{"formula": "NaAu3GeTe4", "sg": "P-43m, cubic", "xc": "SevenNet-0 (machine-learned potential)", "B0 [GPa]": 28}
{"formula": "gamma-magnesium orthogermanate", "case": "at 5 GPa", "xc": "HSE06+BSE", "589 nm refractive index with excitonic contributions included": 1.826, "measured": "Mg2GeO4 (spinel, Fd-3m) at ambient pressure: refractive index = 1.768 (at 589 nm)"}
{"formula": "C8H4N2", "sg": "P21/c", "case": "at 1.5 GPa", "xc": "SCC-DFTB+LJ (tight binding)", "calculated lowest direct bandgap [eV]": 3.956}
{"formula": "ordered Mg0.25Cd0.75S0.5Se0.5", "sg": "R3m, rhombohedral", "case": "+2% biaxial strain in the (0001) plane", "xc": "HSE06", "calculated energy gap [eV]": 1.1}
{"formula": "PdSiSe", "sg": "Pca21", "xc": "r2SCAN", "volume per atom [Å³/atom]": 18}
{"formula": "BaYCu2Pb2", "sg": "P-3m1, trigonal", "xc": "revTPSS", "calculated energy gap [eV]": 0.0}
{"formula": "CrRePt6", "sg": "P4/mmm, tetragonal", "xc": "PBEsol", "total magnetic moment per atom [μB per atom]": 0.5}
{"formula": "ordered HfGe0.5Si0.5O4", "sg": "I-4, tetragonal", "case": "+0.5% biaxial strain in the (001) plane", "xc": "r2SCAN", "volume per atom [Å³/atom]": 10}
{"formula": "FeSc2Si2", "sg": "Immm, orthorhombic", "xc": "PBEsol", "volume per atom [Å³/atom]": 16}
{"formula": "SnSeO", "sg": "P3_1, trigonal", "case": "+1% biaxial strain in the (0001) plane", "xc": "LDA", "electron effective mass [m_0]": 0.27}
{"formula": "CoNi12Cu3", "sg": "P4/mmm, tetragonal", "xc": "PBEsol", "mean density of states in a window of roughly ±0.4 eV centred on EF [states/eV per atom]": 1.386, "spin polarization around the Fermi energy [%]": -52.64, "isotropic shear modulus μ (Hill approximation) [GPa]": 96.22, "E_VRH [GPa]": 251.7, "elastic stiffness constant C11 [GPa]": 291.8, "elastic stiffness constant C12 [GPa]": 182.8}
{"formula": "ordered NbVS2.5Se1.5", "sg": "P3m1, trigonal", "case": "at 3 GPa", "xc": "HSE06+D3(BJ)", "total magnetic moment per atom [μB per atom]": 0.2}
{"formula": "chloroaniline", "sg": "P2_1/m, monoclinic", "xc": "r2SCAN+D3(BJ)", "formation energy from the elements [eV atom⁻¹]": -0.1}
{"formula": "H3GaNF3", "sg": "Aem2", "case": "+0.75% biaxial strain in the (010) plane", "xc": "GLLB-SC", "electron effective mass [m_0]": 0.61}
{"formula": "inverse perovskite lithium strontium hydride", "sg": "Pm-3m, cubic", "xc": "SCAN", "volume per atom [Å³/atom]": 11}
{"formula": "CdSn4Se5", "sg": "I4/m", "case": "at 4.5 GPa", "xc": "PET-MAD-S 1.6 (machine-learned potential)", "volume per atom [Å³/atom]": 25}
{"formula": "PbCd2SSe2", "sg": "Cm, monoclinic", "xc": "PBEsol", "formation energy from the elements [eV atom⁻¹]": -0.5}
{"formula": "AgC6F5", "sg": "Cmcm", "case": "+1.12% shear strain between [001] and [100]", "xc": "GW (G0W0@r2SCAN)", "calculated lowest direct bandgap [eV]": 5.486}
{"formula": "BaCoF6", "sg": "R-3m, rhombohedral", "xc": "PBEsol", "remark": "doubtful", "formation energy from the elements [eV atom⁻¹]": -2.6}
{"formula": "AgCrP2S6", "sg": "P2/c", "xc": "rev-vdW-DF2", "remark": "not the ground state", "electron effective mass [m_0]": 1.49}
{"formula": "Ag2MgCl2Br2", "sg": "Cmmm, orthorhombic", "xc": "r2SCAN", "softest optical mode frequency at q = 0 (negative if unstable) [1/cm]": 41.03}
{"formula": "ScAgSn2Se4", "sg": "P1, triclinic", "xc": "HSE06", "calculated energy gap [eV]": 0.9}
{"formula": "Pd3CoPtNi7", "sg": "Pmm2", "xc": "HSE06", "remark": "doubtful: it includes the strain energy of another functional's geometry", "formation energy from the elements [eV atom⁻¹]": -0.2}
{"formula": "Fe4TiSi3", "sg": "P4/mmm, tetragonal", "case": "-1% biaxial strain in the (001) plane", "xc": "LDA", "mean density of states in a window of roughly ±0.2 eV centred on EF [states/eV per atom]": 0.259}
{"formula": "IrCo2", "sg": "P-3m1, trigonal", "case": "+1.6% biaxial strain in the (0001) plane", "xc": "r2SCAN+rVV10", "mean density of states in a window of roughly ±0.4 eV centred on EF [states/eV per atom]": 1.141, "largest single-site spin moment (m_max) [μ_B]": 1.938}
{"formula": "ScTiCu4", "sg": "P4/mmm, tetragonal", "xc": "SOGGA", "formation energy from the elements [eV atom⁻¹]": -0.2}
{"formula": "MoCo3Si2", "sg": "P4/mmm, tetragonal", "xc": "PBEsol", "transverse acoustic velocity vT in polycrystalline form [km s⁻¹]": 3.702, "Debye characteristic temperature from elastic data [K]": 553.2}
{"formula": "CaMn2P2", "sg": "I4/mmm", "case": "+1% biaxial strain in the (001) plane", "xc": "TM", "mean density of states in a window of roughly ±0.2 eV centred on EF [states/eV per atom]": 0.663, "spin polarization around the Fermi energy [%]": -48.86, "largest single-site spin moment (m_max) [μ_B]": 1.158, "measured": "unstrained CaMn2P2 (P-3m1): ordered moment = 4.2 μB (single crystal, for Mn, 6 K, single-crystal neutron diffraction)"}
{"formula": "Mg3Nb2Se8", "sg": "C2/m, monoclinic", "xc": "SevenNet-l3i5 (machine-learned potential)", "isotropic shear modulus μ (Hill approximation) [GPa]": 14.94, "E_VRH [GPa]": 40.02, "Poisson's ratio (Hill)": 0.340, "longitudinal sound speed in the polycrystalline material [km s⁻¹]": 3.764, "transverse acoustic velocity vT in polycrystalline form [km s⁻¹]": 1.855, "Debye characteristic temperature from elastic data [K]": 208.8}
{"formula": "NbAlCo", "sg": "P6_3/mmc, hexagonal", "xc": "SevenNet-l3i5 (machine-learned potential)", "elastic stiffness constant C11 [GPa]": 235.0, "elastic stiffness constant C12 [GPa]": 291.5, "elastic stiffness constant C13 [GPa]": 133.1, "elastic stiffness constant C33 [GPa]": 294.9, "elastic stiffness constant C44 [GPa]": 38.25}
{"formula": "CoTeCl", "sg": "P2_1/m, monoclinic", "xc": "rev-vdW-DF2", "remark": "doubtful", "mh* (harmonic average over directions) [m_0]": 1.687}
{"formula": "L12 TiPd3", "case": "-3% biaxial strain in the (111) plane, other dimensions held", "xc": "r2SCAN", "calculated energy gap [eV]": 0.0}